DFT results

Crystal	Space group	System	Theory	Result	experimental value
wurtzite GaAs	P63mc	+3% biaxial strain in the (0001) plane	GGA-PBE	a-axis lattice constant 4.173 Å; c lattice constant 6.616 Å; crystallographic density D_x 4.815 g/cm3; average distance from each atom to its closest neighbor 2.507 Å; shortest Ga nearest-neighbour distance 2.507 Å; longest Ga–neighbour distance in the first coordination sphere 2.539 Å	unstrained GaAs (P63mc): a = 3.989, c = 6.564 Å (powder); unstrained GaAs (cubic, F-43m): density 5.32 g/cm³ (298 K)
Ta2WMoS8	Pmm2	-	r²SCAN+D3(BJ)	a-axis lattice constant 3.254 Å; b lattice parameter 12.22 Å; c lattice constant 5.646 Å; crystallographic density D_x 6.646 g/cm3; average distance from each atom to its closest neighbor 2.422 Å; shortest S nearest-neighbour distance 2.415 Å	-
ordered Cd2Sn0.5Si0.5O4	C2/m, monoclinic	-	GGA-PBEsol	a-axis lattice constant 11.18 Å; b lattice parameter 6.269 Å; c lattice constant 6.183 Å; crystallographic density D_x 6.625 g/cm3; average distance from each atom to its closest neighbor 1.975 Å; β angle of the conventional unit cell 123.1 °	-
dolomite (CaMgC2O6)	-	-2.4% biaxial strain in the (0001) plane	GGA-PBEsol	a-axis lattice constant 4.703 Å; c lattice constant 16.30 Å; crystallographic density D_x 2.943 g/cm3; average distance from each atom to its closest neighbor 1.472 Å; shortest Ca nearest-neighbour distance 2.340 Å; longest Ca–neighbour distance in the first coordination sphere 2.340 Å	unstrained CaMgC2O6 (dolomite, R-3): density 2.87 g/cm³ (from specific gravity); unstrained CaMgC2O6 (R-3): a = 4.806, c = 16.006 Å (diffraction)
manganese(II) molybdate	Cmmm, orthorhombic	-	LDA	a-axis lattice constant 6.385 Å; b lattice parameter 6.554 Å; c lattice constant 2.783 Å; crystallographic density D_x 6.128 g/cm3; average distance from each atom to its closest neighbor 1.883 Å; shortest Mo nearest-neighbour distance 1.923 Å	MnMoO4 (monoclinic, C2/m): density 4.05 g/cm³ (298 K)
NbW2MoS8	P3m1, trigonal	-3% biaxial strain in the (0001) plane	PBE+D3(BJ)	a-axis lattice constant 3.091 Å; c lattice constant 24.27 Å; crystallographic density D_x 6.722 g/cm3; average distance from each atom to its closest neighbor 2.400 Å; shortest Mo nearest-neighbour distance 2.387 Å; longest Mo–neighbour distance in the first coordination sphere 2.387 Å	-
Au3InSb	P2/m, monoclinic	-3% uniaxial strain along [001]	GGA-PBEsol	a-axis lattice constant 5.942 Å; b lattice parameter 4.868 Å; c lattice constant 7.421 Å; crystallographic density D_x 12.82 g/cm3; average distance from each atom to its closest neighbor 2.752 Å; shortest In nearest-neighbour distance 2.716 Å	-
Si6Ge5Sn	P3m1	+1% uniaxial strain along [0001]	GGA-PBEsol	a-axis lattice constant 3.963 Å; c lattice constant 19.75 Å; crystallographic density D_x 4.020 g/cm3; average distance from each atom to its closest neighbor 2.422 Å; shortest Ge nearest-neighbour distance 2.417 Å; longest Ge–neighbour distance in the first coordination sphere 2.546 Å	-